DFT results

rutile GeO2 (+3% biaxial (001) strain at constant perpendicular cell length) was studied in GGA-PBEsol, where its mean nearest-neighbor separation equals 1.894 angstrom, its d_min(Ge–first shell) equals 1.894 angstrom and its first-shell Ge bond distance (max.) equals 1.993 angstrom.

Ca3NSb [Pm-3m] (+3.6% uniaxial strain along [001], other dimensions held) was studied in PW91, where its calculated lowest direct band-gap energy E_dir equals 0.318 eV.

AsCHfTi [P4/mmm] was studied in GGA-PBEsol, where its ρ_calc equals 8.677 g/cc, its mean nearest-neighbor separation equals 2.384 angstrom, its unit cell dimension a equals 3.546 angstrom, its lattice constant c equals 4.769 angstrom and its average nearest-neighbor distance at the 6-coordinate As site equals 2.466 angstrom.

Within GFN1-xTB (tight binding), beta-Sn ((001) in-plane biaxial strain of -0.8%) (remark: without LO-TO splitting) is found to have a highest phonon wavenumber at q = 0 (without LO–TO splitting) of 217 cm⁻¹. Measurements on Sn (β-Sn, I41/amd) find a highest zone-centre phonon of 126.6 cm⁻¹ (Γ5 mode, zero-pressure value of fit to pressure data, Raman spectroscopy).

Within optB88-vdW, Pt2Si [I4/mmm] is found to have an average volume per atom of 15.9 Å^3/atom. Experiment gives it a volume of 15.49 Å³/atom (diffraction).

rock-salt SeSr [Fm-3m] (pressure: 6 GPa) was studied in GGA-PBE, where its calculated E_g equals 2.01 eV. Experiment gives SeSr (NaCl type, Fm-3m) at ambient pressure an optical gap of 3.73 eV (300 K, absorption edge).

Within r²SCAN, C2MoTiW [R3m] is found to have a unit cell dimension a of 3.021 angstrom, a lattice constant c of 22.10 angstrom, a ρ_calc of 10.03 g/cc and a mean nearest-neighbor separation of 2.116 angstrom.

Within rigid-ion Morse (force field), MgO [Fm-3m] (+1.5% [110]/[001] shear strain) is found to have a strain energy E_s of 0.703 meV per atom and a shear stress of 1.577 GPa.

Lu [P63/mmc] (at 2 GPa) was studied in PET-MAD-S 1.6 (machine-learned potential) (remark: without LO-TO splitting), where its highest phonon wavenumber at q = 0 (without LO–TO splitting) equals 115 cm⁻¹.

Within rSCAN, ilmenite-type MgGeO3 [R-3] is found to have a calculated E_g of 4.65 eV. Measurements on MgGeO3 (Pbca) find an optical gap of 5.68 eV (polycrystal, 295 K, diffuse reflectance).

Within SevenNet-l3i5+D3(BJ) (machine-learned potential), Mg3Sb2 [P-3m1] (+3% biaxial strain in the (0001) plane) is found to have a strain energy E_s of 10.93 meV per atom and an average in-plane normal stress (+ tensile, − compressive) of 2.149 GPa.

C2HfNb [P-6m2] was studied in PET-OMAD-S (machine-learned potential), where its average volume per atom equals 12.0 Å^3/atom.